Simulation summary

CK$_{4}$SeZn [R3m], (11$\bar{2}$0) face, 8.3 Å thick film; PBEsol (remark: doubtful); density of states N(E) averaged over approximately E$_F$ ± 0.2 eV 0.265 states/eV per atom
monoclinic Ga$_2$In$_2$Se$_3$Te [Pm, monoclinic]; PET-MAD-S 1.6+D3(BJ) (machine-learned potential); frequency of the lowest Γ-point optical mode (negative values denote imaginary frequencies) 43.52 cm⁻¹
orthorhombic PtRu [Pmn2$_1$, orthorhombic], (100) face, 6.8 Å thick film; r2SCAN; mean nearest-neighbour distance 2.567 Å; film thickness measured between the outermost atomic centers 5.332 Å; minimum atomic pair distance r$_{min}$ 2.438 Å
tetragonal MoCrBiAgO$_8$ [I$\bar{4}$, tetragonal]; MACE-MPA-0 (machine-learned potential); largest normal-mode wavenumber at the simulation cell's Brillouin-zone center 834.1 cm⁻¹; mixing enthalpy with respect to I$\bar{4}$ AgBiCr$_2$O$_8$ and I$\bar{4}$ AgBiMo$_2$O$_8$ -5.731 meV/atom
trigonal In$_3$PAs$_2$ [P3m1, trigonal], (11$\bar{2}$0) face, 8.6 Å thick film; LDA; ionization potential 5.2 eV
rhombohedral Ni$_2$LaSi [R$\bar{3}$m, rhombohedral], (11$\bar{2}$0) face, 8.0 Å thick film; PBEsol; density of states N(E) averaged over approximately E$_F$ ± 0.2 eV 0.806 states/eV per atom
chalcopyrite SnZnAs$_2$ [I$\bar{4}$2d, tetragonal], (110) face, 8.3 Å thick film; rSCAN; computed electronic band gap 0.6 eV [observed: bulk SnZnAs2 (I-42d): band gap = 0.7 eV (polycrystal, thermal gap from Arrhenius slope of high-temperature conductivity)]
monoclinic In$_5$AlP$_2$As$_3$Sb [Cm, monoclinic]; r2SCAN; volume 27 Å^3/atom
monoclinic AlGa$_3$In$_2$Sb$_5$As [Cm, monoclinic]; r2SCAN; average nearest-neighbor distance around As (CN = 4) 2.570 Å; average nearest-neighbor distance around Sb (CN = 4) 2.715 Å
orthorhombic TaTiSi$_4$ [Amm2, orthorhombic], (010) face, 3.6 Å thick film; PBE; electron work function 4.7 eV
orthorhombic SnGeSi$_4$ [Imm2, orthorhombic], neutral tin on the germanium site, 30-atom host supercell, chemical potentials taken from the elemental phases; PBE; E$_f$ 0.3 eV
Cu2Sb [P4/nmm], (001) surface, 18.5 Å film; LDA; density of states N(E) averaged over approximately E$_F$ ± 0.2 eV 0.341 states/eV per atom
trigonal AlGaAsSb [P3m1, trigonal]; PBE; formation energy -0.3 eV per atom
PdNiGe [P4/nmm], (001) surface, 18.6 Å film; PBEsol; density of states N(E) averaged over approximately E$_F$ ± 0.2 eV 0.176 states/eV per atom
hexagonal MoWSe$_4$ [P$\bar{6}$m2, hexagonal], neutral tungsten interstitial, periodic cell with 24 atoms; PBE+D3(BJ); maximum host-atom displacement 1.044 Å
TaMoN2, (10-10) film, about 8 Å thick; PBE; density of states N(E) averaged over approximately E$_F$ ± 0.2 eV 0.454 states/eV per atom
HfSiO4 [I41/amd], Bi substituting for Hf, 1 in 6; PET-MAD-S 1.6 (machine-learned potential); energy of substitution 9.4 eV
rhombohedral VNbTaN$_3$ [R3, rhombohedral], molybdenum on the tantalum site, site fraction 1/4; r2SCAN; density of states N(E) averaged over approximately E$_F$ ± 0.4 eV 0.118 states/eV per atom
3C-SiC, (110) face, slab thickness 12.3 Å, H-passivated; r2SCAN; computed lowest direct bandgap 2.196 eV [observed: bulk SiC (3C, F-43m): smallest direct gap = 6.0 eV (298 K)]
W2MoSi6 [Fmmm]; PBEsol; frequency of the lowest Γ-point optical mode (negative values denote imaginary frequencies) 138.7 cm⁻¹
rhombohedral FeRuZr$_2$Se$_2$ [R3m, rhombohedral]; PET-OMat-S (machine-learned potential); c$_{44}$ 78.00 GPa; ν$_{VRH}$ 0.241; longitudinal wave velocity of the polycrystalline aggregate 5.225 km s⁻¹; isotropic aggregate V$_S$ 3.053 km s⁻¹; θ$_D$ from the mean sound velocity 385.9 K
monoclinic Sn$_4$SSe$_7$ [Pm, monoclinic]; r²SCAN+D3(BJ)-ATM; formation energy -0.5 eV per atom
AlP, thin film exposing the (110) face, slab thickness of about 10 Å; PBEsol; length of lattice vector a 3.872 Å; lattice parameter b 5.476 Å; mean nearest-neighbour distance 2.344 Å; thickness between the outermost atoms 8.094 Å
monoclinic SnTaS$_3$Se [Pm, monoclinic], gallium on the tin site, site fraction 1/4; vdW-DF-C09; density of states N(E) averaged over approximately E$_F$ ± 0.4 eV 0.299 states/eV per atom